According to PET-OMat-S (machine-learned potential), AgInSnS4 (space group I-4, no. 82) has an elastic constant C44 of 20.05 GPa, a Poisson's ratio (Hill average) of 0.261, a longitudinal speed of sound in a polycrystal of 3.272 km/s, a transverse speed of sound in a polycrystal of 1.860 km/s and an elastic Debye temperature of 206.8 K.

At the r2SCAN level, SnSi3Ge6 (space group Cm, no. 8) (sheared by +2.25% between the [010] and [100] axes) shows a lowest optical phonon at the zone centre (negative if imaginary) of 70.12 cm⁻¹.

At the HISS level, PbSi2CGe2 (space group P3m1, no. 156) (+2% (11-20) biaxial strain) shows a volume of 20.5 Å³ per atom.

At the PBEsol level, Ti3Al (space group Pmmn, no. 59) shows a resistivity at 300 K of 85.8 μΩ cm. When Ti3Al (P63/mmc) is measured, the resistivity is 118 μΩ cm (295 K).

At the rVV10 level, C2H6Zn (space group P21/c) (at 1 GPa) (remark: without LO-TO splitting) shows a highest zone-center phonon frequency of 3041 cm⁻¹.

At the vdW-DF2 level, Ti5Pt3 (space group P4/mmm) shows a volume of 17.1 Å³ per atom.

According to PET-MAD-S 1.6 (machine-learned potential), GaAl2BN4 (space group I-42m, no. 121) (remark: without LO-TO splitting) has a highest zone-center phonon frequency of 797 cm⁻¹.

At the LDA level, CsRbK2I4 (space group P2/m) (at 1 GPa) shows a volume of 41.6 Å³ per atom.

According to LAK, Ca2HfZrSb3P (space group Pm, no. 6) (remark: doubtful: it includes the strain energy of another functional's geometry) has an energy of mixing from Ca2HfZrSb4 and Ca2HfZrP4 in the P2/m structure of 41.05 meV/atom.

According to r2SCAN, KTlCu4Nb2S8 (space group Pm, no. 6) (biaxially strained by +2% in the (100) plane, cell otherwise fixed) has a mean distance to the nearest neighbour of 2.432 Å, a shortest distance from Nb to its first shell of neighbours of 2.282 Å and a longest distance from Nb to its first shell of neighbours of 2.333 Å.

At the r2SCAN level, Tl3In2Cl2Br3 (space group Cm, no. 8) (remark: doubtful: the cell and its end members may not have kept one structure) shows an energy of mixing from Tl5Cl2Br3 and In5Cl2Br3 in the C2/m structure of 0.078 meV/atom.

According to LDA, Zr2NbMo3 (space group R-3m, no. 166) has a density of states within about 0.2 eV of the Fermi level of 0.653 states/eV per atom.

According to LAK, GaAlB2N4 (space group Pm) (+3% biaxial strain in the (010) plane) has a calculated band gap of 4.10 eV.

At the PBEsol level, K3AlP2 (space group Ibam) (+1.6% biaxial strain in the (001) plane) (remark: doubtful) shows a static dielectric constant of 11.6.

At the rSCAN level, NaAgSe (space group F-43m, no. 216) shows a volume of 23.0 Å³ per atom.

According to PBEsol, RaS2 (space group C2/c, no. 15) (-0.8% (001) biaxial strain) has a volume of 30.2 Å³ per atom.